Benchmark for NaUO2(BO3) (Pbcm)

Density
- calculated, r²SCAN: 5.49 g/cm³
- experiment: 5.5 g/cm³ (orthorhombic, X-ray)

Volume
- calculated, r²SCAN: 13.3 Å³/atom
- experiment: 13.28 Å³/atom (diffraction)